Computed values

According to HSEsol, Pb$_2$SnSTe$_2$ [P$\bar{3}$m1] has a calculated E$_g$^dir of 0.634 eV.

According to DFT (r2SCAN), a (11-20)-oriented surface of AuCl2K [P6_3/mmc] (film 5.0 angstroms in thickness) has a surface energy of 0.11 J/m².

At the TM level, ScZrTaO$_6$ [P4$_2$nm] shows an electron effective mass m* of 1.39 m_0.

According to DFT-PBEsol, the point defect $\mathrm{P_{Si}}$ (next to 4 Ge) in ordered Si$_{0.5}$Ge$_{0.375}$Sn$_{0.125}$ [Pmm2] (6.25% phosphorus-substituted, +4.5% equibiaxial strain in (010) ∥ cubic {110}) has a lattice parameter a of 4.187 Å, a unit cell dimension b of 7.845 Å, a cell parameter along the c axis of 5.907 Å, a doped-site bond distance d$_{avg}$, averaged over the 4 nearest neighbours of 2.507 Å and a relative change in volume per atom of -0.313 %.

At the DFT-PBEsol level, CaPtAl$_4$ [Cmcm] shows an enthalpy of formation of -0.63 eV atom⁻¹.

According to vdW-DF2, FeCo$_3$Al$_2$ [P4/mmm] has a density of states within about 0.4 eV of the Fermi energy of 0.556 states/eV per atom, a spin polarization P close to the Fermi level of -19.65 % and a highest spin moment of any atom of 2.717 μB.

At the r²SCAN+SOC level, the point defect $\mathrm{Cd_{In}}$ (5-fold site) in Sr$_3$In$_7$Ga$_4$ [P$\bar{1}$] (1 in every 14 substituted) (remark: doubtful: it includes the strain energy of another functional's geometry) shows a substitution energy of 0.12 eV.

When bulk SrO (phase not stated) is measured, the smallest direct gap is 5.79 eV (2 K, at X). At the hybrid DFT (HSE06) level, the strontium monoxide(10$\bar{1}$1) surface [P6$_3$/mmc] (14.9 Å thick layer) shows a calculated E$_g$^dir of 3.134 eV.

According to DFT-PBEsol, the IrCo$_2$Ga(110) surface [F$\bar{4}$3m] (8.2 Å thick layer) has a net magnetic moment μ of 0.90 μ_B/atom.

At the DFT-PBEsol level, LaTi$_2$Zn$_9$ [C2/m] shows a density of states within about 0.4 eV of the Fermi energy of 0.590 states/eV per atom, a spin polarization P close to the Fermi level of -11.24 % and a highest spin moment of any atom of 0.870 μB.

According to SCAN+rVV10, Sr2NbN3 [C2/c] (remark: doubtful: it includes the strain energy of another functional's geometry) has an enthalpy of formation of -1.37 eV atom⁻¹.

At the DFT-PBEsol level, the (110) surface of Sc6N5 [C2/m] (9.1 Å film) shows an electron work function of 2.85 eV.

At the DFT (r2SCAN) level, Au substituting for Y (site 4 of 4) in Ba3Y4O9 [R3] (6.25% Au) shows a net spin magnetic moment per cell of 2 μB and a highest spin moment of any atom of 0.865 μB.

According to HISS, Sn3Ge7Si6 [Cm] has a density of states within about 0.4 eV of the Fermi energy of 0.013 states/eV per atom.

At the DFT-PBEsol level, Ti$_4$WGe$_3$ [I4/mcm] (remark: without LO-TO splitting) shows a highest optical phonon frequency at Γ of 320 1/cm.

According to MS1, a sheet of HfSHBr [R3m] (1 layer) (remark: doubtful) has a VBM depth below vacuum of 6.86 eV.

According to optB88-vdW, Al substituting for Hg (site 2 of 4) in Hg7ZnTe8 [Amm2] (1 in 14) (remark: doubtful: it includes the strain energy of another functional's geometry) has a substitution energy of -0.71 eV.

At the hybrid DFT (HSE06) level, TiCu2Al4 [R3m] shows a calculated bandgap energy of 0.00 eV.

At the HSE06+D3 level, a 2D slab of ordered Hf$_{0.2}$Zr$_{0.8}$Se$_2$ [C2/m] (number of layers: 2) shows a cleaving energy of 0.26 J/m².

According to hybrid DFT (HSE06), In7Al28As12S2Sb21 [P1] (close pair) (remark: doubtful: it includes the strain energy of another functional's geometry) has a binding energy E$_b$ of the defect pair (negative for attraction) of -0.492 eV.

At the DFT (r2SCAN) level, the point defect $\mathrm{Sb_{Se}}$ (site 2 of 2) in LaLuCu$_2$O$_2$Se$_2$ [P4mm] (1 in every 8 substituted) shows a lattice parameter a of 3.944 Å, a cell parameter along the c axis of 8.891 Å, a doped-site bond distance d$_{avg}$, averaged over the 4 nearest neighbours of 2.558 Å and a relative change in volume per atom of 1.899 %.

When CrB2 (P6/mmm) is measured, the ordered moment is 0.5 μB (hexagonal C32 (AlB2-type), single crystal, for Cr, neutron scattering). According to optPBE-vdW, AlB2-type chromium diboride has a density of states within about 0.4 eV of the Fermi energy of 0.701 states/eV per atom, a spin polarization P close to the Fermi level of 40.44 % and a highest spin moment of any atom of 1.178 μB.

According to DFT-PBEsol, a thin film exposing the (10$\bar{1}$0) face of CsVMo$_2$O$_8$ (ca. 15 Å thick, outermost molybdenum exchanged for chromium) has a density of states within about 0.2 eV of the Fermi energy of 0.256 states/eV per atom, a spin polarization P close to the Fermi level of 99.98 % and a highest spin moment of any atom of 1.273 μB.

According to hybrid DFT (HSE06), the point defect $\mathrm{Se_{Sb}}$ in BaMg$_2$Sb$_2$ [C2/c] (1 in every 16 substituted) has a calculated largest E$_g$ near the Fermi energy of 1.419 eV and a highest spin moment of any atom of 0.018 μB.

At the EAM (force field) level, W$_2$Ni$_5$Pt [C2] (mid pair) shows a binding energy E$_b$ of the defect pair (negative for attraction) of -2.972 eV.

At the BLYP level, the point defect $\mathrm{Hg_{Zn}}$ in Sr$_2$PtZn [Amm2] (1 in every 6 substituted) shows a density of states within about 0.4 eV of the Fermi energy of 0.531 states/eV per atom.

According to r²SCAN-L, a thin film exposing the (110) face of NbPt$_4$Pd$_2$ (roughly 11 angstroms thick, using the ordered phase's crystallographic axes, outermost palladium atoms replaced by gold) has a density of states within about 0.2 eV of the Fermi energy of 0.658 states/eV per atom.

According to DFT-PBEsol, the ordered In$_{0.5}$Ga$_{0.5}$As$_{0.5}$Sb$_{0.5}$(010) surface [Cm] (6.5 Å thick layer) has a VBM depth below vacuum of 4.81 eV.

At the DFT (r2SCAN) level, a (11-20) film of SrCu (about 8 Å thick, with Ag for the outermost Cu) shows a density of states within about 0.2 eV of the Fermi energy of 0.591 states/eV per atom.

At the r²SCAN+SOC level, Ca$_2$AuAg [Fm$\bar{3}$m] shows a density of states within about 0.4 eV of the Fermi energy of 0.569 states/eV per atom.

At the GAM level, CoPt9Cu2 [P4/mmm] shows a density of states within about 0.4 eV of the Fermi energy of 1.070 states/eV per atom, a spin polarization P close to the Fermi level of -23.96 % and a highest spin moment of any atom of 2.193 μB.

According to hybrid DFT (HSE06), the point defect $\mathrm{Hg_{Al}}$ (3-fold site) in IrAl$_3$ [P6$_3$/mmc] (with 4.17% mercury) has a density of states within about 0.4 eV of the Fermi energy of 0.144 states/eV per atom.